According to HSEsol, phenacite-type trigermanium tetranitride (starting from the P63 structure) has a calculated smallest direct gap of 3.668 eV and an energy relative to the P63/m structure of 0.00 meV/atom.

According to PBE0, Ag₂La₂Si₃O₁₀ [I4/mmm, tetragonal] (constrained to the Na₂La₂Si₃O₁₀ lattice) has a calculated smallest direct gap of 4.305 eV.

At the rev-vdW-DF2 level, orthorhombic silicon(IV) selenide ((100) plane strained biaxially by +3%) shows a calculated smallest direct gap of 1.817 eV.

According to DFT-PBEsol, In₂GaAl₃N₆ [P31m, trigonal] has a calculated smallest direct gap of 1.352 eV.

At the HSE06@PBE level, ordered Hf₀.₂₅Zr₀.₇₅O₂ [Amm2, orthorhombic] shows a calculated smallest direct gap of 6.271 eV.

According to DFT (LDA), MgZnO2 [P3m1] has a calculated smallest direct gap of 1.943 eV. As measured, MgZnO2 (alloy, P63mc) has a band gap of 4.5 eV (film).

According to hybrid DFT (HSE06), rubidium hexafluoronickelate(IV) (Rb₂NiF₆) [Fm3̄m, cubic] ((001) plane strained biaxially by +1%) has a calculated smallest direct gap of 4.400 eV.

At the DFT-PBE level, cubic barium difluoride [Fm3̄m, cubic] (under biaxial strain of -3% in the (110) plane, other dimensions fixed) shows a calculated smallest direct gap of 6.904 eV. Experiment gives unstrained BaF2 (Fm-3m) a smallest direct gap of 11.0 eV (far-UV reflectance).

According to GW (G₀W₀@PBE), wurtzite indium monophosphide has a calculated smallest direct gap of 1.143 eV. When InP (P63mc) is measured, the band gap is 1.42 eV (nanostructure, 300 K, photoluminescence).

According to DFT (r2SCAN), cubic CsO₄Cl has a calculated smallest direct gap of 6.296 eV.

At the revPBE+D3(BJ) level, Zn₂GeSiN₄ [Pc, monoclinic] shows a calculated smallest direct gap of 2.943 eV.

According to PBE0@PBE, a 2D sheet of calcium hydride chloride (CaHCl) has a calculated smallest direct gap of 5.921 eV.

According to PBE0, ordered Zn₀.₈Hg₀.₂S [I4̄m2, tetragonal] (constrained to the Cd₄HgS₅ lattice) has a calculated smallest direct gap of 2.165 eV.

At the WC level, Zn₆S₅Se [P3m1, trigonal] shows a calculated smallest direct gap of 1.513 eV.

According to r2SCAN+D3(BJ)-ATM, smithsonite (zinc(II) carbonate) has a calculated smallest direct gap of 5.350 eV.

At the GW (G₀W₀@PBE) level, WSeTe [P3̄m1, trigonal] shows a calculated smallest direct gap of 1.525 eV.

According to HSE06@PBE, Rb₂PtC₂ [P3̄m1, trigonal] has a calculated smallest direct gap of 1.999 eV.

At the HSE06@PBE level, rock-salt barium monoselenide [Fm3̄m, cubic] shows a calculated smallest direct gap of 3.068 eV. In the lab, it shows a smallest direct gap of 3.66 eV (NaCl type, single crystal, 2 K, direct gap at X point).

According to PBE0@PBE, Mg₃SSe₂ [Imm2, orthorhombic] has a calculated smallest direct gap of 4.409 eV.

At the mBJ level, carbon dioxide (CO₂) [Fd3̄m, cubic] shows a calculated smallest direct gap of 5.178 eV.

According to GW (G₀W₀@PBE), Ge2SeTe [Cm] (+2% biaxial strain in the (010) plane) has a calculated smallest direct gap of 0.911 eV.

According to HSE06@PBE, Al₂B₃N₄P [Cm, monoclinic] (under an applied pressure of 6 GPa) has a calculated smallest direct gap of 1.397 eV.

According to hybrid DFT (HSE06), titanium orthosilicate (TiSiO₄) [P2, monoclinic] (-3.6% strain applied along the [010] axis) has a calculated smallest direct gap of 5.396 eV.

According to HSE06@PBE, pyrite-type MgTe2 [Pa-3] (+1.5% biaxial strain in the (111) plane) has a calculated smallest direct gap of 1.759 eV.